* ZrTiO4 [Pmn21]: DFT-PBEsol volume 18.8 Å³/atom
* (001) rutile VO2 surface [#136], 5.7 Å film: DFT-PBE mean distance to the nearest neighbour 1.777 Å, distance between the film's outermost nuclei 4.494 Å, shortest distance between two atoms 1.744 Å
* AgCuNiSn [#216]: DFT-PBE energy of formation 0.01 eV/atom
* (100) PdNiGeSi surface [#31], 6.7 Å film: DFT-PBE density of states within about 0.2 eV of the Fermi level 0.398 states/eV per atom
* BSbO4 [#82], neutral Vac_B defect, 24-atom cell: DFT-PBEsol (remark: doubtful: two programs disagree under PBEsol) net spin moment of the cell 3 μB, largest spin moment on one atom 0.465 μB
* SnMgO2 [#39], two-dimensional (2D) nanosheet, 1 layer: DFT (LDA) cleavage energy 0.38 J/m2
* Ga2TeSe [#186], two-dimensional (2D) nanosheet, 1 layer: HSE06@PBE calculated band gap 1.93 eV; vs experiment: GaTe0.5Se0.5 (alloy, monoclinic, C2/m): band gap = 1.8 eV (nanostructure, photoluminescence)
* (010) Co4HfZrSi4 surface [#12], 3.7 Å film: DFT (r2SCAN) density of states within about 0.2 eV of the Fermi level 0.758 states/eV per atom
* AsFe2SbO6 [#160], neutral Vac_O defect (2-fold site), 30-atom cell: DFT-PBE mean outward shift of the defect site's first shell of neighbours 0.498 Å, largest shift of a host atom 0.801 Å
* HfSnSSe3 [P3m1], neutral Se-on-Sn antisite, 24-atom cell, from the pure elements: PBE+D3(BJ) defect formation energy 1.78 eV
* (100) SnPtTe4 surface [#12], 16.4 Å film: DFT-PBEsol density of states within about 0.2 eV of the Fermi level 0.415 states/eV per atom
* W2Mo [#164], neutral Vac_W defect, 27-atom cell: DFT-PBE mean outward shift of the defect site's first shell of neighbours -0.012 Å, largest shift of a host atom 0.034 Å